{"compound": "ordered CrAs0.5Sb0.5 (100) surface", "space_group": "Pmn2_1, #31", "system": "t_film = 7.3 Å", "method": "LDA", "E_vac − EF [eV]": 4.65}
{"compound": "magnesium manganese(III) oxide", "space_group": "I4_1/a, #88", "method": "r²SCAN", "remark": "not the ground state", "a [Å]": 6.049, "c [Å]": 8.248}
{"compound": "zirconium disilicide", "system": "(001) surface slab, ~9 Å thick", "method": "PBE", "theoretical band-gap energy [eV]": 0.00}
{"compound": "In2CO", "space_group": "P3m1", "system": "(11-20) surface, 5.6 Å film", "method": "PBEsol", "electronic DOS in a window of about ±0.2 eV centered on the Fermi energy [states/eV per atom]": 0.355}
{"compound": "ZnK4As2", "space_group": "R-3m, #166", "method": "r²SCAN", "a [Å]": 5.735, "c [Å]": 26.86, "theoretical density [g cm⁻³]": 2.420, "average nearest-neighbour interatomic distance [Å]": 2.910, "mean nearest-neighbour distance of As [Å]": 2.287, "measured": "a = 5.753, c = 26.866 Å (293 K, diffraction)"}
{"compound": "CdZnSb4", "space_group": "F222", "system": "(110) surface, 9.2 Å film", "method": "PBE", "electron affinity χ [eV]": 4.06}
{"compound": "ordered Zr0.5Ti0.5Si2 (110) surface", "space_group": "C2/m, #12", "system": "t_film = 10.5 Å", "method": "PBEsol", "surface energy [J/m²]": 2.06}
{"compound": "ordered Cd0.5Hg0.5S", "space_group": "R3m, #160", "system": "neutral cadmium vacancy, 28 atoms per supercell", "method": "PBEsol", "theoretical largest energy gap near the Fermi level [eV]": 0.358, "theoretical E_gap (HOMO-LUMO) [eV]": 0.000}
{"compound": "ordered ZnS0.2Se0.4Te0.4", "space_group": "R3m, #160", "method": "PBEsol", "volume per atom [Å^3/atom]": 23.9}
{"compound": "GeBiSbTe4", "space_group": "R3m", "system": "sheet, 1 layer", "method": "optB86b-vdW", "electron affinity χ [eV]": 4.27}
{"compound": "NbTiGeSi3 (100) surface", "space_group": "C2, #5", "system": "t_film = 8.4 Å", "method": "r²SCAN", "E_vac − EF [eV]": 4.33}
{"compound": "AlGaCu (110) surface", "space_group": "F-43m, #216", "system": "t_film = 8.1 Å", "method": "PBEsol", "surface energy [J/m²]": 1.30}
{"compound": "GaCuSSe", "space_group": "P3m1, #156", "method": "PET-MAD-S 1.6 (machine-learned potential)", "lowest q = 0 optical phonon frequency ν_opt (minus sign if imaginary) [cm^-1]": 59.66}
{"compound": "Al3CuPt", "space_group": "P3m1, #156", "system": "neutral aluminum vacancy (next to 6 Al, 3 Cu and 2 Pt), in-plane strain: +2% biaxial, plane: (0001), cell size: 45 atoms, μi = μi(pure element)", "method": "LDA", "remark": "doubtful: it includes the strain energy of another functional's geometry", "E_f [eV]": 1.51}
{"compound": "sodium zinc antimonide (100) surface", "space_group": "P4/nmm, #129", "system": "t_film = 4.4 Å", "method": "WC", "VBM depth below vacuum [eV]": 3.16}
{"compound": "cotunnite-type plumbous fluoride (010) surface", "system": "t_film = 3.9 Å", "method": "PBEsol", "electron affinity χ [eV]": 2.29}